DFT results

## Ca₃Al₂Hf₂SiO₁₂ (I4₁22), site: Ca2
an estimate of Ce³⁺'s light (PBEsol ΔSCF and a learned potential's force constants, scaled to measurement) results
estimated Ce³⁺ 5d–4f photoluminescence (PL) energy: 2.76 eV

## Y₁₄H₃O₁₄F₁₁ (R3), site: Y1
an estimate of Ce³⁺'s light (PBEsol ΔSCF and a learned potential's force constants, scaled to measurement) results
estimated Ce³⁺ 5d–4f photoluminescence (PL) energy: 2.67 eV

## K₂Y₃BO₄N₂ (R3̄m)
an estimate of Ce³⁺'s light (PBEsol ΔSCF and a learned potential's force constants, scaled to measurement) results
estimated Ce³⁺ 5d–4f photoluminescence (PL) energy: 2.26 eV

## Li₂CaMgAl₂N₄ (P1̄)
an estimate of Ce³⁺'s light (PBEsol ΔSCF and a learned potential's force constants, scaled to measurement) results
estimated Ce³⁺ 5d–4f photoluminescence (PL) energy: 1.63 eV

## yttrium oxysulfate (C2/c)
an estimate of Ce³⁺'s light (PBEsol ΔSCF and a learned potential's force constants, scaled to measurement) results
estimated Ce³⁺ 5d–4f photoluminescence (PL) energy: 3.61 eV

## Cs3Rb3Sr4Nb2O12 (C2/m)
an estimate of Ce³⁺'s light (PBEsol ΔSCF and a learned potential's force constants, scaled to measurement) results
estimated Ce³⁺ 5d–4f photoluminescence (PL) energy: 1.85 eV

## BaSrCaH4Cl2 (I4mm)
an estimate of Ce³⁺'s light (r²SCAN+U ΔSCF and a learned potential's force constants, scaled to measurement) results
estimated Ce³⁺ 5d–4f photoluminescence (PL) energy: 1.57 eV

## La₅YSc₄Al₅SiO₂₃N (C2), site: La1
an estimate of Ce³⁺'s light (PBEsol ΔSCF and a learned potential's force constants, scaled to measurement) results
estimated Ce³⁺ 5d–4f photoluminescence (PL) energy: 1.71 eV

## yttrium oxyfluoride (P2₁/c)
an estimate of Ce³⁺'s light (r²SCAN+U ΔSCF and a learned potential's force constants, scaled to measurement) results
estimated Ce³⁺ 5d–4f photoluminescence (PL) energy: 3.30 eV

## LaLu(BO3)2 (R-3)
an estimate of Ce³⁺'s light (r²SCAN+U ΔSCF and a learned potential's force constants, scaled to measurement) results
estimated Ce³⁺ 5d–4f photoluminescence (PL) energy: 3.59 eV

## lanthanum sulfide chloride (P4/nmm)
an estimate of Ce³⁺'s light (PBEsol ΔSCF and a learned potential's force constants, scaled to measurement) results
estimated Ce³⁺ 5d–4f photoluminescence (PL) energy: 3.20 eV

## Ca₂Hf₃O₈ (C2/m)
an estimate of Ce³⁺'s light (PBEsol ΔSCF and a learned potential's force constants, scaled to measurement) results
estimated Ce³⁺ 5d–4f photoluminescence (PL) energy: 3.26 eV